DFT results

According to DFT-r2SCAN, Ba7Nb(BO3)6 (space group R-3) has a formation energy of -2.99 eV per atom.

According to DFT-r2SCAN, CaLaAl3O7 (space group Cmm2, No. 35) has a rms displacement along one axis at 298 K (Ca) of 0.100 Å, a rms displacement along one axis at 298 K (La) of 0.076 Å, a rms displacement along one axis at 298 K (Al) of 0.070 Å and a rms displacement along one axis at 298 K (O) of 0.097 Å.

At the DFT-r2SCAN level, SrLaPt2As2 (space group P-3m1) shows a resistivity at 300 K (a) of 17 μΩ cm and a resistivity at 300 K (c) of 1000 μΩ cm.

At the r²SCAN+rVV10 and r²SCAN level, K2NiF4-type rubidium tetrachlorocadmate shows an electron Frohlich coupling of 5.06, an electron polaron binding of 101 meV, an electron polaron mass of 2.3 m_e, a hole Frohlich coupling of 6.86 and a mean longitudinal polar phonon of 18 meV.

At the r²SCAN+rVV10 level, 2H-tungsten diselenide (at a temperature of 300 K) shows a lattice thermal conductivity of 39 W/(m K), an isotopically pure lattice thermal conductivity of 42 W/(m K), a lattice thermal conductivity in 100 nm grains of 16 W/(m K), a lattice thermal diffusivity of 21 mm²/s, an isochoric heat capacity of 1.86 MJ/(m³ K) and a heat capacity weighted anharmonic linewidth percent of frequency of 0.21. Experiment gives it a thermal conductivity of 40 W/(m K) (in the basal plane, 295 K, time-domain thermoreflectance).

At the r²SCAN+U level, orthorhombic GdVO3 shows a rms displacement at 298 K (Gd, a) of 0.063 Å, a rms displacement at 298 K (Gd, b) of 0.068 Å, a rms displacement at 298 K (Gd, c) of 0.067 Å, a rms displacement at 298 K (V, a) of 0.057 Å, a rms displacement at 298 K (V, b) of 0.056 Å and a rms displacement at 298 K (V, c) of 0.058 Å.

At the DFT-r2SCAN level, LaRu2Si2 (space group I4/mmm, No. 139) shows a mean phonon frequency (La) of 104 cm-1, a mean phonon frequency (Ru) of 189 cm-1 and a mean phonon frequency (Si) of 330 cm-1.

At the r²SCAN+SOC level, conduction-band electrons in SrAg2Ge2 (space group I4/mmm, No. 139) (remark: The undoped crystal's own electrons and holes change the coefficient by 10 μV/K or more up to 10²¹ per cm³ at 300 K, up to 10²¹ at 600 K and up to 10²¹ at 900 K, and the second set's often at heavier doping and lower temperature too. Those values, of which some even have their sign reversed, hang on the overlap, and on giving electrons and holes the same relaxation time. r2SCAN can close a real gap) shows a Seebeck coefficient at 600 K (doping 1e+18 per cm³) of 3 μV/K, a Seebeck coefficient at 600 K (doping 1e+19 per cm³) of 3 μV/K, a Seebeck coefficient at 600 K (doping 1e+20 per cm³) of 3 μV/K and a Seebeck coefficient at 600 K (doping 1e+21 per cm³) of 3 μV/K.